First-principles data

## Sn2Ge2SeSTe2 (space group Pm, no. 6)
HSEsol results
calculated smallest direct gap: 0.985 eV

## MnPtGe (space group P6_3/mmc, no. 194), spin-restricted
GGA-PBE results
energy relative to the ferromagnetic start: 964.7 meV per Mn atom

## In2AsP (space group P3m1, no. 156), +1% equibiaxial strain in (0001)
GFN1-xTB (tight binding) results
energy relative to the unstrained cell: 1.753 meV/atom
mean in-plane stress, positive in tension: 1.033 GPa

## Ge3Sn (space group R3m, no. 160), +3% uniaxial strain parallel to [11-20]
GGA-PBE results
lattice constant c: 20.71 Å
density: 5.102 g/cm³
mean distance to the nearest neighbour: 2.550 Å
shortest distance from Ge to its first shell of neighbours: 2.498 Å
longest distance from Ge to its first shell of neighbours: 2.690 Å
mean transverse strain: -0.670 %

## Mg2SSe (space group R-3m, no. 166)
mBJ results
hole mass (harmonic mean over directions): 0.512 m_e

## AuCuSb (space group P4/nmm, no. 129)
GGA-PBE results
remark: doubtful: it includes the strain energy of another functional's geometry
energy of formation: 0.07 eV/atom

## RhCo3Ni4Al8 (space group P4/mmm, no. 123), ε = +2.4% along [001], all other strain components zero
DFT-LDA results
density of states within about 0.4 eV of the Fermi level: 0.505 states/eV per atom
energy relative to the unstrained cell: 4.441 meV/atom
uniaxial stress, positive in tension: 5.151 GPa

## face-centered cubic niobium
GGA-PBE results
volume: 18.7 Å³/atom
experimental value: Nb (Im-3m): volume = 17.98 Å³/atom (diffraction)

## LiLaCu4Ge4 (space group P4mm, no. 99)
GGA-PBEsol results
volume: 17.0 Å³/atom

## Mo2SSe2Te (space group P2_1/m, no. 11)
HSE06@PBE results
calculated band gap: 1.37 eV

## Heusler LiAg2In
GGA-PBE results
lattice constant a: 6.642 Å
density: 7.649 g/cm³
mean distance to the nearest neighbour: 2.876 Å
experimental value: a = 6.57 Å (diffraction)

## TaVO5 (space group Pm, no. 6), P = 6 GPa
GW (G₀W₀@PBE) results
calculated band gap: 2.10 eV

## Nb5Mn5Si6 (space group P31m, no. 157), P = 6 GPa
r²SCAN results
remark: doubtful
volume: 14.2 Å³/atom

## sphalerite-type cadmium telluride, -1% equibiaxial strain in (001)
PW91 results
energy relative to the unstrained cell: 0.875 meV/atom
mean in-plane stress, positive in tension: -0.386 GPa

## LiSrP (space group P-62m, no. 189)
r²SCAN+rVV10 results
mean electron mass: 0.38 m_e

## HfSiN2O (space group Cc, no. 9)
GGA-PBE results
volume: 15.4 Å³/atom